r2SCAN run on Ca3AgSn3(110) surface (Imm2, #44) finished: surface energy γ = 0.56 J/m2
r2SCAN+U run on SrCrF4 (I4/mcm, #140) (remark: the magnetic order is undecided) finished: total magnetic moment per atom = 0.67 μB/atom
r2SCAN run on Ta11W5 (Pm, #6) finished: calculated density = 17.49 g/cc, formation energy with respect to competing phases = 32 meV per atom, cohesion energy = 8.00 eV/atom, total DOS at the Fermi energy = 0.95 per eV per atom
rev-vdW-DF2 run on SiTe (P-3m1) finished: heat of formation = 0.07 eV/atom
r2SCAN run on Y5Ir4Ge10 (P4/mbm), (101) surface finished: WF = 3.97 eV
r2SCAN+U run on Sr2Cu3O5 (Cmmm, #65) finished: calculated Kane energy at the minimum direct band gap = 0.22 eV, calculated absorption onset relative to the band gap = 0.40 eV, birefringence value (Δn) at λ = 589 nm = 1.956, refractive index n (λ = 589 nm) = 3.14
a fit to the RPA's screening (on r2SCAN's bands) run on KTaO3 (Pm-3m, #221) finished: screening parameter = 1.40 Å⁻¹
r2SCAN+rVV10, for the best-conducting or the mean polarisation run on ZrTi2Bi (Cmcm, #63) (remark: above a zero of ε1 at 0.83 eV that is too damped to count) finished: lowest plasmon energy for the most conductive or the average polarisation = 16.65 eV
Boltzmann equation in r2SCAN+U run on Ni9O10 (P-1, #2) finished: mean fractional phonon linewidth ⟨Γ/ω⟩ at room temperature from r²SCAN+U = 1.4 %
HSEsol run on Zn3Mo2O9 (P2_1/m, #11) finished: atomic volume = 14.5 Å3/atom; vs observed: volume = 14.68 Å³/atom (diffraction)
isotropic Eliashberg theory in r2SCAN run on Ti2TcAl (Fm-3m, #225) finished: isotropic Migdal–Eliashberg critical temperature = 0.0 K
HSE06 run on Hg2CdSe2S (Imm2, #44) finished: calculated lowest direct bandgap = 0.49 eV